DFT results

At the DFT-r2SCAN level, BaSrPb2Br2 in R3m (1 + 1 superlattice) shows a volume of 36.5 Å³ per atom.
At the DFT-PBEsol level, Y4PTeSe2 in P2/m, no. 10 shows a volume of 24.1 Å³ per atom.
According to DFT-r2SCAN, BaSrCuO3 in Pmmn, no. 59 (2 + 2 superlattice) has a volume of 15.7 Å³ per atom.
At the DFT-HSE06 level, ordered Ba0.5Ca0.5Si2 in P6/mmm, no. 191 (1 + 1 superlattice) shows a volume of 22.4 Å³ per atom.
According to PET-OMAD-S (machine-learned potential), CsAuTe in Cmcm, no. 63 has a volume of 41.4 Å³ per atom. In the lab, CsAuTe (Pmma) shows a volume of 39.55 Å³/atom (diffraction).
According to DFT-r2SCAN, BaSrCd2Sb4 in P4/nmm (2 + 2 superlattice) has a volume of 31.2 Å³ per atom.
According to DFT-r2SCAN, EuLiTeH in P4/nmm, no. 129 has a volume of 20.8 Å³ per atom.
According to PET-MAD-S 1.6 (machine-learned potential), NiAs-type IrSn in P63/mmc has a volume of 19.4 Å³ per atom. In experiments on it, the volume is 19.05 Å³/atom (diffraction).
At the DFT-PBEsol level, ScInTeSe in Pm, no. 6 (1 + 1 superlattice) shows a volume of 26.7 Å³ per atom.
According to DFT-PBEsol, ordered RbSr0.5Ca0.5As0.5P0.5 in Pmm2, no. 25 (1 + 1 superlattice) has a volume of 35.2 Å³ per atom.
At the SevenNet-0 (machine-learned potential) level, ordered YCo2Si0.5Ge0.5 in C2/m, no. 12 (2 + 2 superlattice) shows a volume of 15.9 Å³ per atom.
At the DFT-r2SCAN level, BaAg2SbAs in I4mm (1 + 1 superlattice) shows a volume of 25.6 Å³ per atom.